Simulation summary

crystal; symmetry; method; volume [Å3/atom]; expt.
Zn2TiO4; P4322; HSE06 hybrid DFT; 10.8; volume 10.81 Å³/atom (diffraction)
Ag₂CdGeTe₄; I4̄2m; r2SCAN meta-GGA; 32.3; -
LiSn2Te3; P-3m1; r²SCAN+rVV10; 28.7; -
Mg₂ZnO₃; Immm; r²SCAN+rVV10; 9.4; -